Task: estimate the r2SCAN+U result for Al2O3 (aluminum oxide) (C2/m).
Answer: net magnetic moment μ 0.00 μB per atom

Task: estimate the PBE+U result for CsVO2 (Pnma).
Answer: maximum on-site magnetic moment 1.37 μB, magnetisation μ_0M 0.00 T and energy advantage of parallel spin alignment over the best alternative arrangement -22 meV per magnetic atom

Q: What does r2SCAN give for NaAlO2 (sodium aluminum oxide) (P3_121)?
A: The net magnetic moment μ is 0.00 μB per atom.

Task: estimate the r2SCANh result for NaCuCo2O4 (P-3m1).
Answer: calculated bandgap 2.24 eV

Q: What does PBE give for Na2PbO3 (sodium lead oxide) (C2/m)?
A: The net magnetic moment μ is 0.00 μB per atom.

Q: What does r2SCAN give for Na2C3O7 (P21)?
A: The net magnetic moment μ is 0.00 μB per atom.

Task: estimate the r2SCAN+U+rVV10 result for KNaMn2O4 (potassium sodium manganese oxide) (P2_1/m).
Answer: cell volume per atom 12.3 Å³ per atom

Task: estimate the r2SCAN+rVV10 result for BaO2·2H2O (Cmm2).
Answer: cell volume per atom 9.8 Å³ per atom

Q: What does r2SCAN give for TlMnTe2 (thallium manganese telluride) (C2/m)?
A: The maximum on-site magnetic moment is 4.16 μB, the magnetisation μ_0M is 0.00 T and the energy advantage of parallel spin alignment over the best alternative arrangement is -171 meV per magnetic atom.

Q: What does r2SCAN give for GeH3Rb (P2_1/m)?
A: The net magnetic moment μ is 0.00 μB per atom.

Q: What does PBE give for the Ti-Rh compound Ti8Rh (R-3)?
A: The cell volume per atom is 16.7 Å³ per atom.

Q: What does r2SCAN+U give for Sr2FeInO5 (strontium iron indium oxide) (Ima2)?
A: The mass per unit volume is 5.32 g/cm3 and the energy relative to the most stable decomposition products is 27 meV atom⁻¹.

Q: What does r2SCAN+rVV10 give for MgSn3Br8 (magnesium tin bromide) (R-3m)?
A: The mass per unit volume is 4.45 g/cm3, the energy relative to the most stable decomposition products is 65 meV atom⁻¹ and the energy of cohesion is 2.99 eV/atom.

Task: estimate the r2SCAN+rVV10 result for AsCrIn2Te3 (R3m).
Answer: mass per unit volume 5.88 g/cm3, energy relative to the most stable decomposition products 28 meV atom⁻¹ and energy of cohesion 3.19 eV/atom

Q: What does r2SCAN give for the Ca-Ir-Zn compound CaIrZn4 (Cmcm) (NM calculation)?
A: The cell volume per atom is 18.0 Å³ per atom.

Task: estimate the r2SCAN result for Ni2As (nickel arsenide) (P4/nmm).
Answer: mass per unit volume 8.61 g/cm3, energy of cohesion 4.27 eV/atom and density of states at the Fermi level 0.90 per eV per atom

Task: estimate the PBE result for aragonite (CCaO3).
Answer: cell volume per atom 11.7 Å³ per atom
In the lab, CCaO3 (Pnma) shows a volume of 11.35 Å³/atom (diffraction).

Task: estimate the PBE result for Li2MgSi (lithium magnesium silicide) (Fm-3m).
Answer: cell volume per atom 15.3 Å³ per atom

Q: What does r2SCAN give for antiperovskite Fe3NSn?
A: The cell volume per atom is 12.0 Å³ per atom.

Task: estimate the r2SCAN result for CsNaTa2O6 (cesium sodium tantalum oxide) (Fm-3m).
Answer: mass per unit volume 7.76 g/cm3, energy relative to the most stable decomposition products 156 meV atom⁻¹ and energy of cohesion 6.19 eV/atom

Task: estimate the HSE06 result for Ba2TiO4 (barium titanium oxide) (Cmcm).
Answer: calculated bandgap 3.63 eV

Q: What does scattering in proportion to the density of states in r2SCAN with spin-orbit coupling give for B2C6Sr (P6/mmm) (temperature: 300, doping: 20)?
A: The S (n-type, 10²⁰ cm⁻³, 300 K, τ ∝ 1/DOS) is 6 μV/K and the Seebeck coefficient at 300 K and a hole concentration of 10²⁰ cm⁻³ (scattering rate proportional to the DOS) is 5 μV/K.

Task: estimate the r2SCAN result for Sr2BeN2 (strontium beryllium nitride) (C2/m).
Answer: net magnetic moment μ 0.00 μB per atom

Q: What does r2SCAN give for Fe2GaAl3 (P4mm) (no spin)?
A: The B_0 is 164 GPa.

Q: What does r2SCAN give for LuZnGaO4 (lutetium zinc gallium oxide) (R3m)?
A: The mass per unit volume is 7.42 g/cm3, the energy relative to the most stable decomposition products is 40 meV atom⁻¹ and the energy of cohesion is 5.44 eV/atom.

Q: What does r2SCAN give for NaAuF4 (sodium gold fluoride) (P4/mcc)?
A: The net magnetic moment μ is 0.00 μB per atom.

Task: estimate the r2SCANh result for double perovskite Ba2DyNbO6.
Answer: mass per unit volume 6.91 g/cm3 and energy relative to the most stable decomposition products -68 meV atom⁻¹
Experiment gives it a density of 6.89 g/cm³.

Task: estimate the r2SCAN+rVV10 result for CrMo2S4 (chromium molybdenum sulfide) (C2/m).
Answer: maximum on-site magnetic moment 2.97 μB, magnetisation μ_0M 0.00 T, abs((N_↑ − N_↓)/(N_↑ + N_↓)) at E_F 0.0 % and energy advantage of parallel spin alignment over the best alternative arrangement -58 meV per magnetic atom

Q: What does r2SCAN+rVV10 give for AgIrF6 (silver iridium fluoride) (R-3)?
A: The energy advantage of parallel spin alignment over the best alternative arrangement is 14 meV per magnetic atom.

Q: What does r2SCAN give for the Fe-Pd compound Fe7Pd5 (P4/mmm)?
A: The mass per unit volume is 9.54 g/cm3, the energy relative to the most stable decomposition products is 6 meV atom⁻¹, the energy of cohesion is 4.52 eV/atom and the density of states at the Fermi level is 0.59 per eV per atom.

Q: What does PBE give for Cs3CrCl5 (I4/mcm)?
A: The mass per unit volume is 3.13 g/cm3, the energy relative to the most stable decomposition products is 88 meV atom⁻¹ and the energy of cohesion is 3.14 eV/atom.

Task: estimate the r2SCAN+rVV10 result for NaNi2TeO6 (Ama2).
Answer: cell volume per atom 12.7 Å³ per atom